Computed values

compound, space group, system, functional, remark, highest-frequency Γ mode without LO–TO splitting [cm-1], measured
rhombohedral zirconium tantalum carbide (ZrTa6C7), "R-3m, no. 166", -, DFT-PBEsol, without LO-TO splitting, 689, -
cubic platinum palladium silicide (PtPdSi), "F-43m, no. 216", +3% [001] uniaxial strain, PET-MAD-S 1.6 (machine-learned potential), without LO-TO splitting, 312, -
TlInS2-III, "P63/mmc, no. 194", +1% (11-20) biaxial strain, DFT-PBEsol, without LO-TO splitting, 278, -
zinc-blende ZnS, "F-43m, no. 216", +3.6% shear deformation between [001] and [110], DFT-r2SCAN, without LO-TO splitting, 277, unstrained ZnS (F-43m): highest zone-centre phonon 276.9 cm⁻¹ (inelastic neutron scattering at room temperature)
tetragonal In2PAs, "P-4m2, no. 115", -, PET-OMat-S (machine-learned potential), without LO-TO splitting, 281, -
orthorhombic hafnium niobium oxide (HfNb3O8), "Cmmm, no. 65", -, MACE-MPA-0 (machine-learned potential), without LO-TO splitting, 573, -
orthorhombic indium gallium aluminum arsenide (In2GaAlAs4), "Pmm2, no. 25", cell parameters taken from In2GaAlSb4, MACE-MPA-0 (machine-learned potential), without LO-TO splitting, 236, -
trigonal gallium aluminum arsenide (Ga2AlAs3), "P3m1, no. 156", +3% (0001) biaxial strain, DFT-PBEsol, without LO-TO splitting, 354, -
monoclinic Sn2SiGe3, "Cm, no. 8", -, PET-OMAD-S (machine-learned potential), without LO-TO splitting, 408, -
2H-AlP, -, -, MACE-MPA-0+D3(BJ) (machine-learned potential), without LO-TO splitting, 413, -
monoclinic SnC3O8, "C2, no. 5", -, SevenNet-0 (machine-learned potential), without LO-TO splitting, 1157, -
ZnCdTe2, P-4m2, -, DFT (LDA), without LO-TO splitting, 179, -
trigonal LiAuB2C2, "P-3m1, no. 164", -, PET-OMat-S (machine-learned potential), without LO-TO splitting, 752, -
hexagonal manganese selenide (MnSe), "P63/mmc, no. 194", +1% (10-10) biaxial strain, MACE-MPA-0 (machine-learned potential), without LO-TO splitting, 175, -
monoclinic cadmium zinc chloride (CdZnCl4), "P2/m, no. 10", -, SevenNet-0+D3(BJ) (machine-learned potential), without LO-TO splitting, 238, -
rhombohedral scandium gallium nitride (ScGaN2), "R-3m, no. 166", cell parameters taken from ScAlN2, DFT-PBEsol, without LO-TO splitting, 684, -
monoclinic scandium indium aluminum nitride (Sc2InAlN4), "P2/m, no. 10", -, DFT-PBEsol, without LO-TO splitting, 677, -
NiAs-type MoN, -, -1.5% [1-100] uniaxial strain, DFT-PBE, without LO-TO splitting, 612, -
rock-salt VC, -, 10 GPa, GFN1-xTB (tight binding), without LO-TO splitting, 473, -
hexagonal Pb2Hf2P3Cl3, "P-6m2, no. 187", -, DFT-PBE, without LO-TO splitting, 309, -
orthorhombic intermetallic TaRuRhCo, "Pmmm, no. 47", -, DFT-PBE, without LO-TO splitting, 225, -
tetragonal lanthanum ruthenium germanide (LaRu2Ge2), "I4/mmm, no. 139", "(110) biaxial strain, ε_∥ = +2%, ε_⊥ = 0", DFT-PBEsol, without LO-TO splitting, 278, -
trigonal MgZnPI, "P3m1, no. 156", -, DFT (LDA), without LO-TO splitting, 421, -
orthorhombic gold palladium silicide (AuPdSi2), "Cmcm, no. 63", -, PET-OMat-S (machine-learned potential), doubtful: it relaxed to a cell whose proportions differ from the given one's by over 8%; without LO-TO splitting, 388, -